Task: estimate the HSE06 result for Ruddlesden-Popper Sr3Fe2O6.
Answer: computed min. direct gap 3.56 eV

Q: What does HSE06 give for Sr4OF6 (No. 137)?
A: The computed min. direct gap is 5.47 eV and the computed SOC-corrected band gap is 5.46 eV.

Task: estimate the HSE06 result for Li2GeTe3 (No. 36).
Answer: computed min. direct gap 1.84 eV

Measurements on InSe (R3m) find a smallest direct gap of 1.35 eV (rhombohedral), a band gap of 1.25 eV (γ, single crystal, 298 K, PL peak energy, exfoliated multilayer flake about 20 nm thick, photoluminescence) and a density of 5.59 g/cm³ (rhombohedral).
Q: What does HSE06+D3 give for InSe (R3m)?
A: The computed min. direct gap is 1.13 eV, the computed SOC-corrected band gap is 1.10 eV, the density is 5.72 g/cm3 and the energy above the convex hull of competing phases is 7 meV per atom.

Q: What does HSE06 give for Sr2SF2 (No. 164)?
A: The computed min. direct gap is 4.64 eV.

Q: What does r2SCAN give for Mg2Ge3O8 (No. 186)?
A: The computed min. direct gap is 3.63 eV.

As measured, GeS (Pnma) has a smallest direct gap of 1.6 eV (single crystal, room-temperature absorption).
Task: estimate the HSE06 result for orthorhombic GeS (Pnma).
Answer: computed min. direct gap 1.76 eV

Q: What does HSE06 give for BaAlBO4 (No. 146)?
A: The computed min. direct gap is 6.11 eV, the computed SOC-corrected band gap is 6.04 eV, the density is 4.21 g/cm3 and the energy above the convex hull of competing phases is 23 meV per atom.

Task: estimate the HSE06 result for kesterite Ag2ZnSnTe4.
Answer: computed min. direct gap 0.90 eV, computed SOC-corrected band gap 0.67 eV, density 5.83 g/cm3 and energy above the convex hull of competing phases -13 meV per atom

Q: What does r²SCAN+rVV10 give for ordered SnTe0.5S0.5 (No. 11)?
A: The computed min. direct gap is 0.76 eV.

Experiment gives ZnGa2GeN4 (alloy, P63mc) a band gap of 3.02 eV.
Q: What does HSE06 give for ZnGa2GeN4 (No. 121)?
A: The computed min. direct gap is 3.00 eV.